Fe9Ti7O24 (space group P1) | r²SCAN+U+rVV10 | volume 10 Å³/atom
hexagonal Be3N2 | rev-vdW-DF2 | volume 7 Å³/atom; vs experimental value: Be3N2 (Ia-3): volume = 6.75 Å³/atom (diffraction)
tetragonal VSbO4 (space group I41/amd) | r²SCAN+rVV10 | volume 13 Å³/atom
Sr2AmZrO6 (space group P4/mmm) | r²SCAN | volume 15 Å³/atom
Lu2BeO4 (space group Pnma) | r²SCAN | volume 12 Å³/atom
orthorhombic KBaPO4 (space group Pnma) | r²SCAN | volume 16 Å³/atom; vs experimental value: volume = 15.55 Å³/atom (diffraction)
orthorhombic Cr2GeSeO8 (space group Cmmm) | r²SCAN+U | volume 10 Å³/atom
MgZnS2 (space group Pna21) | r²SCANh | volume 21 Å³/atom
monoclinic NaInW2O8 (space group P2/c) | PBE0 | volume 12 Å³/atom; vs experimental value: volume = 12.27 Å³/atom (diffraction)
trigonal Mg3SeS2 (space group P-3m1) | HSE | volume 18 Å³/atom
Heusler Cu2MnSn | r²SCAN | volume 15 Å³/atom; vs experimental value: volume = 14.72 Å³/atom (diffraction)
beta-ZrMo2O8 | r²SCAN+rVV10 | volume 13 Å³/atom; vs experimental value: volume = 13.00 Å³/atom (diffraction)
rhombohedral DyCu3S3 (space group R-3) | r²SCAN | volume 17 Å³/atom
triclinic RuMo2Se4 (space group P1) | r²SCAN+rVV10 | volume 21 Å³/atom
trigonal LiMgAlH6 (space group P321) | r²SCAN | volume 9 Å³/atom
CaAlSiO4F (space group C2/c) | r²SCAN0 | volume 11 Å³/atom; vs experimental value: volume = 10.75 Å³/atom (diffraction)
CuPt-ordered GaAlAs2 (space group R3m) | r²SCAN | volume 23 Å³/atom
B1 LaTe | r²SCAN | volume 34 Å³/atom; vs experimental value: volume = 33.22 Å³/atom (diffraction)
tetragonal BaAg2GeS4 (space group I-42m) | HSE | volume 24 Å³/atom; vs experimental value: volume = 23.36 Å³/atom (diffraction)
orthorhombic Pr2Au3Sb (space group Pmm2) | r²SCAN | volume 25 Å³/atom
orthorhombic Sc3SiS2 (space group Immm) | r²SCAN | volume 19 Å³/atom
orthorhombic AgPb4 (space group Ccce) | r²SCAN | volume 29 Å³/atom
trigonal YAl3Cl12 (space group P3112) | r²SCAN+rVV10 | volume 30 Å³/atom
wurtz-stannite Cu2ZnSiS4 | r²SCANh | volume 18 Å³/atom; vs experimental value: volume = 18.26 Å³/atom (296 K, diffraction)
monoclinic Ca2W3O8 (space group Cm) | r²SCAN+rVV10 | volume 12 Å³/atom
monoclinic WMn3B4 (space group Pm) | r²SCAN | volume 9 Å³/atom
monoclinic SrPbO2 (space group P21/c) | r²SCAN | volume 18 Å³/atom
rhombohedral Hf2TiN2 (space group R-3m) | r²SCAN | volume 13 Å³/atom
NbRhP (space group Pnma) | r²SCAN | volume 14 Å³/atom
zinc-blende CoO | HSE | volume 12 Å³/atom; vs experimental value: CoO (Fm-3m): volume = 9.68 Å³/atom (diffraction)
orthorhombic CsHgScTe3 (space group Cmcm) | r²SCAN+rVV10 | volume 35 Å³/atom
monoclinic In5Te (space group Cm) | r²SCAN+rVV10 | volume 28 Å³/atom